| Crystal | Symmetry | Theory | Bulk modulus [GPa] | experimental value |
|---|---|---|---|---|
| GSO (gadolinium oxyorthosilicate) | - | r²SCAN+rVV10 | 144 | - |
| Hg2In3AlSn2P8 | P-4, No. 81 | r²SCAN+rVV10 | 72 | - |
| HgTiO3 | R-3 | r²SCAN+U+rVV10 | 157 | - |
| WC-type ruthenium monoboride | - | r²SCAN | 326 | bulk modulus = 261 GPa (powder) |